Calculated properties

## K2ZnBr4 (potassium tetrabromozincate) (space group P2_1/m), neutral V_K center (site 2 of 2), pure-element reservoirs, 28-atom supercell
HSE06 results
remark: doubtful: it includes the strain energy of another functional's geometry
formation energy E_f: 5.29 eV

## Ti2Pt2Pd (space group P4/mbm), (100) surface, 7.3 Å film
r2SCAN+SOC results
remark: doubtful: it includes the strain energy of another functional's geometry
E_surf: 2.30 J m⁻²

## MnNi2Ga3 (space group P4/mmm), (101) surface, 10.5 Å film
PBEsol results
work function: 4.42 eV

## NiAgCu2(11-20) (space group R-3m), thickness t = 3.9 Å
LDA results
remark: doubtful: it includes the strain energy of another functional's geometry
E_surf: 2.24 J m⁻²

## Au4CuInSn6 (space group R3), Pt_Au center (site 1 of 4), 1 out of 8
r2SCAN results
lattice parameter a: 7.617 Å
cell length c: 16.45 Å
average distance from the dopant site to its 8 nearest neighbors: 2.789 Å
ΔV/V (per-atom volumes): -1.222 %

## Sn2HgBi2 (space group P-1), (100) surface, 13.2 Å film
HSE06 results
work function: 4.20 eV

## SrAuZnSi2(100) (space group I-4m2), thickness t = 4.3 Å
HSE06 results
remark: doubtful: it includes the strain energy of another functional's geometry
E_surf: 0.93 J m⁻²

## orthorhombic iridium monosilicide(110), thickness t = 5.6 Å
LDA results
remark: doubtful: it includes the strain energy of another functional's geometry
E_surf: 2.65 J m⁻²

## Y2CdZnAs2O2 (space group P-4m2)
PBEsol results
volume per atom: 17.6 Å^3/atom

## Mg4Pd5Au (space group P4/mmm), (110) surface, 6.8 Å film
HSE06 results
remark: doubtful: it includes the strain energy of another functional's geometry
E_surf: 1.09 J m⁻²

## LaAgCuGe2 (space group I-4m2)
vdW-DF3-opt2 results
computed E_g: 0.00 eV

## Mg3Y3Pt2Al (space group P-62m)
HSE06 results
computed E_g: 0.00 eV

## EuZnAl3 (space group F222)
HSE06 results
mean density of states in a window of roughly ±0.4 eV centred on E_F: 0.219 states/eV per atom
near-E_F spin polarization: 3.76 %
maximum site-projected spin moment: 6.978 μB

## MnCoPtZn (space group F-43m), neutral Mn-on-Pt antisite, 32-atom cell
r2SCAN results
average outward relaxation of the first-neighbor shell around the defect: 0.006 Å
maximum atomic displacement in the host lattice: 0.033 Å

## A15 trichromium silicide
HSE06 results
volume per atom: 11.0 Å^3/atom
expt.: volume = 11.81 Å³/atom (diffraction)

## La6SbAs2Br6 (space group P-31m)
rev-vdW-DF2 results
mean density of states in a window of roughly ±0.4 eV centred on E_F: 0.403 states/eV per atom
alloy formation enthalpy from the P-3m1 parent compounds La2SbBr2 and La2AsBr2: 6.496 meV atom⁻¹

## AlB2N3 (space group Pm), neutral V_Al center (site 2 of 2), calculated in a cell of 48 atoms
r2SCAN+D4 results
cell spin magnetic moment: 1 μB
maximum site-projected spin moment: 0.283 μB

## W5Ta2Mo2 (space group Immm)
EAM (force field) results
modulus of rigidity (Hill average): 123.6 GPa
polycrystalline Young's modulus (Hill): 320.7 GPa
ω_max(Γ) of the simulation cell: 229.3 cm⁻¹
alloy formation enthalpy from the I4/mmm parent compounds W5Mo4 and W5Ta4: -19.57 meV atom⁻¹
ν (Hill average): 0.297
polycrystalline longitudinal elastic wave velocity v_l: 5.060 km/s

## MgZn4Se4Te (space group Imm2), (010) surface, 8.2 Å film
PBEsol results
E_vac − E_CBM: 3.77 eV

## Sc5InN6 (space group Pmmm), O_N center (site 2 of 4), 1 out of 12
HSE06 results
computed HOMO-LUMO energy gap ΔE_HL: 0.000 eV

## Mg2Cd2HgS5 (space group Cm), (010) surface, 6.1 Å film
HISS results
computed minimum direct band gap: 3.495 eV

## ordered Na0.5Li0.5YF4 (space group Cmcm), Cl_F center (next to 1 Na and 2 Y), 1 out of 16
DD-PBE0 results
computed maximum bandgap in the neighbourhood of the Fermi energy: 10.77 eV
computed HOMO-LUMO energy gap ΔE_HL: 10.77 eV

## BaCu3O4 (space group Cmmm), Te substituting for Cu (site 2 of 2), 1 in 12
r2SCAN+D3(BJ) results
remark: doubtful: the moment doesn't fit the electron count, so bands are partly filled on this k-mesh
computed maximum bandgap in the neighbourhood of the Fermi energy: 0.283 eV
computed HOMO-LUMO energy gap ΔE_HL: 0.000 eV

## galena (lead sulfide)
PBEsol results
computed HOMO-LUMO energy gap ΔE_HL: 0.193 eV